DFT results

crystal; symmetry; system; method; remark; result; expt.
Ge1 Se2 Sn1; Pmn21, No. 31; biaxially strained by +1.6% in the (010) plane; rev-vdW-DF2; -; "hole effective mass m_h* harmonically averaged over directions 0.262 m_0; strain energy per atom 3.031 meV/atom; mean in-plane stress σ_∥ (positive = tensile) 1.218 GPa"; -
B2NP; R3m; -; PET-OMat-S (machine-learned potential); -; average volume per atom 9 A^3/atom; -
Ti1 W1; Cmmm, No. 65; uniaxial ε_[001] = +3.6%, ε_⊥ = 0; EAM (force field); -; "strain energy per atom 19.86 meV/atom; uniaxial stress (tension positive) 10.11 GPa"; -
Cl4 Pb1 Sn1; C2/m, No. 12; -; GW (G0W0 from PBE); -; calculated electronic band gap 3.9 eV; -
Pt1 S4 Sn1; -; two-dimensional (2D) nanosheet, under an in-plane biaxial strain of +1%; TPSS; -; conduction band minimum below the vacuum level 4.9 eV; -
dhcp aluminum; -; biaxially strained by +2% in the (0001) plane; PET-OMat-S (machine-learned potential); without LO-TO splitting; highest phonon wavenumber at q = 0 (without LO–TO splitting) 300 cm⁻¹; -
Mo1 O5 Zr1; I4mm, No. 107; under an applied pressure of 5 GPa; optB88-vdW; -; average volume per atom 19 A^3/atom; -
O4 Ta1 V1; Cmmm, No. 65; biaxially strained by -1% in the (100) plane; DFT (LDA); -; net magnetic moment μ 0.3 Bohr magnetons per atom; -
Al1 Li1 N4 Si2; I-4, No. 82; -; PET-OMAD-S+D3(BJ) (machine-learned potential); -; softest optical mode frequency at q = 0 (negative if unstable) 357.3 cm⁻¹; -
Mg1 O2 Zn1; Cm, No. 8; biaxially strained by +1% in the (010) plane; HSE06@PBE; -; calculated electronic band gap 3.5 eV; Mg1 O2 Zn1 (alloy, P63mc): band gap 4.5 eV (film)
Pt1 Se4 Sn1; -; two-dimensional (2D) nanosheet, under an in-plane biaxial strain of -1.2%; DFT-PBEsol; -; conduction band minimum below the vacuum level 4.6 eV; -
tellurium-I; -; uniaxial strain ε = +1.2% along [0001]; DFT (r2SCAN); -; "strain energy per atom 0.662 meV/atom; uniaxial stress (tension positive) 0.477 GPa"; -